Computed values

1. Na2Ga2GeS6 (Fdd2): PBE0 theoretical min. direct gap 4.57 eV [lab value: band gap 3.1 eV (orthorhombic)]
2. V3BiPb3O12 (Cc): optB86b-vdW theoretical min. direct gap 2.70 eV
3. YAG (Y3Al5O12) (Ia-3d), on the r2SCAN structure: HSE06 with spin-orbit coupling theoretical min. direct gap 6.24 eV [lab value: band gap 6.5 eV]
4. Rb4GeP4S12 (C2/c): HSE06 hybrid DFT theoretical min. direct gap 3.41 eV
5. SnGeS3 (P2_1/c), geometry optimized at the r²SCAN+rVV10 level: B3LYP (remark: it relaxed far from the starting structure) theoretical min. direct gap 2.79 eV [lab value: band gap 2.23 eV]
6. ZnY2BaO5 (Pnma): PBE+D3 theoretical min. direct gap 3.18 eV
7. SnGa2GeS6 (Fdd2): HSEsol theoretical min. direct gap 2.13 eV
8. Rb3Ti3O(PO4)3(P2O7) (Pca21): B3LYP theoretical min. direct gap 4.57 eV [lab value: band gap 3.54 eV (orthorhombic, UV-Vis diffuse reflectance)]